Calculated properties

r2SCAN meta-GGA gives C3Si5 (Pm) a density of electronic states g(E) within roughly 0.2 eV on either side of the Fermi level of 0.122 states/eV per atom.
DFT (PBE) gives WNbS2Se2 (P3m1) (remark: doubtful: it includes the strain energy of another functional's geometry) an E_f of -0.81 eV/atom.
As measured, KCuCl3 (P21/c) has a volume of 24.06 Å³/atom (diffraction). DFT (PBE) gives potassium trichloridocuprate(II) (Pm-3m) a V/N of 22.9 Å³/atom.
r2SCAN+D3(BJ) predicts that disilicon hexabromide (C2/m) (remark: without LO-TO splitting) has a highest Γ-point phonon frequency of 554 cm-1.
DFT-LDA predicts that Ge4SnC3 (P3m1) (under biaxial strain of +1% in the (0001) plane) has a density of electronic states g(E) within roughly 0.2 eV on either side of the Fermi level of 0.151 states/eV per atom, a strain energy per atom of 2.611 meV per atom and an average in-plane stress (tensile positive) of 2.880 GPa.
GLLB-SC predicts that CaCdBr4 (P2/m) has a calculated direct gap Eg,dir of 5.097 eV.
DFT (PBE) gives ZrHf3O8 (C2/m) an E_f of -3.52 eV/atom.
PET-MAD-S 1.6 (machine-learned potential) predicts that ordered Hg0.5Zn0.5Te (P-4m2) has a wavenumber of the lowest-lying optical phonon at the Brillouin zone centre (negative if imaginary) of 36.22 cm-1.
rev-vdW-DF2 predicts that MnTiO2Br2 (Pmm2) has a magnetization M of 0.00 μ_B/atom.
DFT (PBEsol) gives RuCuAl (Fmmm) (uniaxial strain ∥ [001]: +0.8%) a lattice constant a of 4.627 Å, a lattice parameter b of 7.625 Å, a unit-cell parameter c of 9.033 Å, a ρ of 7.987 g/cm3, a mean nearest-neighbour (NN) spacing of 2.365 Å and a shortest Ru–X distance (X in the first shell) of 2.344 Å.
MACE-MPA-0 (machine-learned potential) gives Hf3Ta3C4 (P3m1) a V/N of 14.1 Å³/atom.
PET-OMat-S (machine-learned potential) predicts that Ru3Pt (Pmm2) has an E_f of 0.05 eV/atom.
GFN1-xTB (tight binding) gives WTiSe4 (P-6m2) (remark: without LO-TO splitting) a highest Γ-point phonon frequency of 297 cm-1.
Experiment gives Cd (hcp, P63/mmc) at ambient pressure a bulk modulus of 46.7 GPa. DFT (PBE) predicts that fcc elemental cadmium (at 8 gigapascals) has a bulk modulus B0 of 85 GPa.
AM05 gives TiMoN2 (P-3m1) (+1.5% biaxial strain in the (0001) plane, other dimensions held) a Fermi velocity averaged over the Fermi surface of 3.220 10⁵ m/s.
DFT (PBEsol) gives Pb2FeNbO6 (Pmm2) (non-spin-polarized) a V/N of 12.1 Å³/atom.
DFT (PBE) predicts that K2ClF (P4/mmm) has a wavenumber of the lowest-lying optical phonon at the Brillouin zone centre (negative if imaginary) of -73.89 cm-1, an average ε∞ of 2.108, a n∞ (orientational average) of 1.452 and a linear birefringence (e-ray index minus o-ray index) of -0.010.
As measured, CuO (C2/c) has a volume of 9.85 Å³/atom (diffraction). DFT-LDA predicts that copper monoxide (P63/mmc) has a V/N of 11.6 Å³/atom.
DFT (PBE) predicts that TiSi2O6 (C2/c) has a V/N of 12.1 Å³/atom.
MS2 predicts that SnSi2CGe2 (P3m1) has a calculated VBM–CBM gap of 0.00 eV.
r2SCAN meta-GGA gives InAl3N4 (Cm) (+1.5% uniaxial strain along [010]) (remark: doubtful) a harmonic mean of the directional hole effective masses of 1.468 m_e.
DFT (PBEsol) gives BaTiGa4 (P6/mmm) a magnetization M of 0.18 μ_B/atom.
PET-OMat-S (machine-learned potential) predicts that WVN2 (Pmma) has a V/N of 9.5 Å³/atom.
When GaAl2N3 (alloy, P63mc) is measured, the band gap is 4.87 eV (film, optical transmittance and reflectance). PBE0@PBE predicts that GaAl2N3 (P3m1) (+1% biaxial strain in the (0001) plane, other dimensions held) has a calculated VBM–CBM gap of 4.85 eV.
DFT (PBEsol) gives BaCoOSe (Cmcm) (+2.4% biaxial strain in the (001) plane) a longest Se bond length in the first coordination shell of 2.443 Å and a lattice strain Δd/d0 of the (001) planes of -0.632 %.
PBE+U gives Li3Co3MnO8 (R-3m) a lattice constant a of 5.661 Å and a unit-cell parameter c of 14.47 Å.
PET-OMat-S (machine-learned potential) predicts that PdFePt2Ni4 (Pmmm) has an E_f of -0.12 eV/atom.
DFT (PBE) gives Ga2AlAs3 (Imm2) (uniaxial strain ∥ [010]: +1.6%) a harmonic mean of the directional hole effective masses of 0.100 m_e, a strain energy per atom of 1.869 meV per atom and a longitudinal stress in uniaxial tension (+) or compression (−) of 1.599 GPa.
DFT (PBEsol) gives SnWS2Se2 (P2/m) (remark: doubtful: it includes the strain energy of another functional's geometry) an E_f of -0.41 eV/atom.
vdW-DF predicts that LaCd (Pm-3m) (cell parameters taken from LaZn) (remark: without LO-TO splitting) has a highest Γ-point phonon frequency of 124 cm-1.
DFT (PBE) gives Ni2PtPd (Pmmm) (remark: doubtful) a Fermi velocity averaged over the Fermi surface of 2.411 10⁵ m/s.
LAK predicts that FeNiB2 (Pmc21) (uniaxial strain ∥ [010]: +1.6%) (remark: doubtful) has a density of electronic states g(E) within roughly 0.2 eV on either side of the Fermi level of 0.138 states/eV per atom.